| Formula | Space group | System | Theory | Remark | Result | experimental value |
|---|---|---|---|---|---|---|
| GaAl2P3 | P63mc | - | HSE06 | - | calculated band gap 2.28 eV | - |
| PbCaSr<sub>2</sub>Te<sub>4</sub> | No. 10 | +1.5% strain applied along the [001] axis | BEEF-vdW | - | energy relative to the unstrained cell 1.095 meV/atom; uniaxial stress, positive in tension 0.649 GPa | - |
| GaBP<sub>2</sub> | No. 115 | P = 4 GPa | LC-ωPBE | - | calculated smallest direct gap 5.945 eV | - |
| BaCuSn3 | I4mm | - | PET-OMat-S (machine-learned potential) | - | lowest optical phonon at the zone centre (negative if imaginary) 60.63 cm⁻¹ | - |
| anti-NiAs-type niobium(III) nitride | - | -1.5% strain applied along the [1-100] axis | CHGNet 0.3.0 (machine-learned potential) | without LO-TO splitting | highest zone-center phonon frequency 380 cm-1 | - |
| GaMoNbSc | No. 99 | - | r²SCAN | without LO-TO splitting | highest zone-center phonon frequency 270 cm-1 | - |
| AlGaSc | No. 51 | - | r²SCAN | - | volume 17.8 Å³/atom | - |
| GaAg<sub>5</sub>Sr | No. 119 | - | r²SCAN | - | formation energy -0.16 eV/atom | - |
| zinc-blende CdSe | F-43m | -3% biaxial strain in the (111) plane | mTASK | - | calculated smallest direct gap 2.095 eV | unstrained CdSe (zinc blende, F-43m): band gap 1.71 eV |
| Si<sub>2</sub>C<sub>3</sub> | No. 119 | - | HSE06 | - | calculated smallest direct gap 2.569 eV | - |
| Al<sub>2</sub>PtIr | No. 67 | - | PBEsol | - | bulk modulus 213 GPa | - |
| KAlSe2 | I-42d | - | RPA@r²SCAN | - | formation energy -1.34 eV/atom | - |
| Zr<sub>4</sub>CN<sub>3</sub> | No. 47 | - | LDA | - | formation energy -1.92 eV/atom | - |
| Al<sub>2</sub>NP | No. 31 | +1% isotropic strain within the (001) plane | HSE06 | - | calculated band gap 1.08 eV | - |
| CuIrCoBa | No. 8 | - | HSE06 | - | calculated band gap 0.00 eV | - |
| lutetium(III) phosphate | No. 125 | - | AM05 | doubtful: it includes the strain energy of another functional's geometry | formation energy -2.97 eV/atom | LuPO4 (I41/amd): formation enthalpy -1956 kJ/mol (powder, 298.15 K, oxide-melt solution calorimetry) |
| In<sub>2</sub>Sc<sub>3</sub>N<sub>5</sub> | No. 71 | - | PBEsol | doubtful | mean electronic relative permittivity 9.533; long-wavelength refractive index (mean over directions) 3.087 | - |
| SnSb<sub>2</sub>Te<sub>4</sub> | No. 166 | +2.4% isotropic strain within the (0001) plane | LDA | - | energy relative to the unstrained cell 7.809 meV/atom; mean in-plane stress, positive in tension 1.646 GPa | - |
| AlTi<sub>2</sub>YC | No. 123 | - | PET-OMAD-S (machine-learned potential) | - | bulk modulus 115 GPa | - |
| GeSe<sub>2</sub>O<sub>6</sub> | No. 14 | +1% isotropic strain within the (100) plane | r²SCAN | without LO-TO splitting | highest zone-center phonon frequency 858 cm-1 | - |
| MnFr<sub>2</sub>I<sub>2</sub>Cl<sub>4</sub> | No. 139 | -1% isotropic strain within the (001) plane | TASK | - | largest spin moment on one atom 3.617 μB | - |
| GeTe2 | Pbcn | - | SG4 | doubtful: it relaxed to a cell whose proportions differ from the given one's by over 8% | volume 26.9 Å³/atom | - |
| AlSc<sub>3</sub>O | No. 221 | - | PBEsol | - | density of states within about 0.4 eV of the Fermi level 0.640 states/eV per atom | - |
| Ti3O | R-3c | - | PET-MAD-S 1.6 (machine-learned potential) | - | lowest optical phonon at the zone centre (negative if imaginary) 118.2 cm⁻¹ | - |